Fr4SnPo2Se (space group Cm) by HSE06 => calculated band gap 2.15 eV
BiAsO4 (space group I41/a) by r2SCANh => calculated band gap 4.37 eV
Pd3Se5Cl (space group P-1) by HSE06 => calculated band gap 1.28 eV
BaBi3 (space group P63/mmc) by r²SCAN => calculated band gap 0.00 eV
CsRbKP (space group P-3m1) by r²SCAN => calculated band gap 0.45 eV
Li2ZnSiS4 (space group Pc) by HSE06 => calculated band gap 4.70 eV [expt.: Li2ZnSiS4 (orthorhombic): band gap = 3.9 eV]
open-framework Si (Si24) by an optimally tuned hybrid => calculated band gap 1.03 eV [expt.: band gap = 1.3 eV (Si24, orthorhombic, direct, approximate value)]
MgBe4CN2 (space group R-3m) by HSE06 => calculated band gap 3.27 eV
BaIBr (space group P3m1) by HSE06 => calculated band gap 4.92 eV [expt.: BaIBr (Pnma): optical gap = 5.35 eV (exciton peak in VUV luminescence excitation spectrum)]
CuVF7 (space group Imma) by r2SCAN+U => calculated band gap 0.92 eV
KRhSnBr6 (space group R3) by HSE06 => calculated band gap 2.47 eV
AlHTe (space group P3m1) by HSE06 => calculated band gap 3.54 eV
Sr2PbS3 (space group P-3m1) by an optimally tuned hybrid with spin-orbit coupling => calculated band gap 2.97 eV
Cs2CuBi (space group Cmcm) by HSE06 => calculated band gap 1.48 eV
Ge2SiO6 (space group I-42d) by PBE => calculated band gap 4.15 eV
ordered Na2.5Li1.5TiS4 (space group C2/c) by r2SCANh => calculated band gap 3.31 eV
Tl3SbTeSe2 (space group P21) by HSE06 => calculated band gap 1.17 eV
BaNiF2 (space group Fm-3m), no spin by PBE => calculated band gap 0.00 eV
TlLaSe2 (space group P63/mmc) by HSEsol => calculated band gap 1.78 eV
Ca6N3IF2 (space group P-3m1) by r2SCANh => calculated band gap 2.80 eV
Nb3Co5B2 (space group P4/mbm) by r²SCAN => calculated band gap 0.00 eV
ScCuGe (space group F-43m) by r²SCAN => calculated band gap 0.00 eV
TiSnF8 (space group C2) by HSE06 => calculated band gap 6.41 eV
CsIO3 (space group R3m) by r2SCAN+rVV10 => calculated band gap 3.31 eV [expt.: band gap = 4.2 eV (powder)]